With DFT-LDA, we obtain for a Cl dopant on a S site (ClS) in Zr₂S [P3̄m1] (1 out of 9) an average DOS within approximately ±0.4 eV of the Fermi level of 0.524 states/eV per atom.
Calculations on a neutral Y vacancy (VY) (next to 4 Pt and 8 Si) in Y₂PtSi₃ [Fmmm] (relative to the pure elements, supercell of 24 atoms) with r²SCAN+SOC (remark: doubtful: it includes the strain energy of another functional's geometry) yield a formation energy of 4.41 eV.
Calculations on RuInI6 [C2] with rev-vdW-DF2 yield an enthalpy of formation of -0.60 eV per atom.
Calculations on Na₂AgBi₃ZrS₈ [C2/m] with r²SCAN yield an electron effective mass m* of 0.26 m_e.
Calculations on the (0001) surface of Ag2ZrCl6 [R-3] (11.7 Å film) with HSE yield a calculated band gap of 4.01 eV.
With HSE, we obtain for V₃GeO₈ [Immm] a maximum local spin moment of 1.043 μ_B.
With GGA-PBEsol, we obtain for Mn substituting for Co in CoB [I41/amd] (1 in 16) an average DOS within approximately ±0.4 eV of the Fermi level of 0.700 states/eV per atom, a spin polarisation in the vicinity of the Fermi level of -13.23 %, a total magnetic moment per cell of 3.593 μ_B and a maximum local spin moment of 1.466 μ_B.
With GGA-PBEsol, we obtain for a Si dopant on a Sb site (SiSb) in CdInSbTe [R3m] (1 out of 7) (remark: doubtful) a substitution energy E_sub of 1.13 eV.
With GGA-PBEsol, we obtain for LuTi₂Ir₂ [Fmmm] an atomic volume of 18.5 Å^3/atom.
With r²SCAN, we obtain for Co₂Pd₃Ni₄ [C2/m] an average DOS within approximately ±0.2 eV of the Fermi level of 0.887 states/eV per atom, a spin polarisation in the vicinity of the Fermi level of -73.62 % and a maximum local spin moment of 2.120 μ_B.
Calculations on the (110) facet of La₂AgCu [P4/mmm] (10.5 Å thick layer) with HSE (remark: doubtful: it includes the strain energy of another functional's geometry) yield a surface energy σ of 0.80 J/m^2.
With r²SCAN, we obtain for the (010) facet of Rh₂B [Pnma] (3.8 Å thick layer) an average DOS within approximately ±0.2 eV of the Fermi level of 1.345 states/eV per atom.
With DFT-LDA, we obtain for a N dopant on a C site (NC) in U₂RuC₂ [I4/mmm] (1 out of 10) an average DOS within approximately ±0.4 eV of the Fermi level of 1.626 states/eV per atom, a total magnetic moment per cell of 0.001 μ_B and a maximum local spin moment of 0.000 μ_B.
Calculations on Br substituting for Te (site 3 of 4) in MgCd5Se2Te4 [P3m1] (1 in 12) with GGA-PBEsol yield a substitution energy E_sub of 0.19 eV.
With GGA-PBEsol, we obtain for LaCuO₃ [Pbcm] (remark: without LO-TO splitting) a maximum zone-center phonon frequency (no LO-TO splitting) of 663 cm-1.
Calculations on bct tin [I4/mmm] with r²SCAN yield an atomic volume of 27.2 Å^3/atom. In the lab, Sn (I4/mmm) shows a volume of 29.51 Å³/atom (diffraction).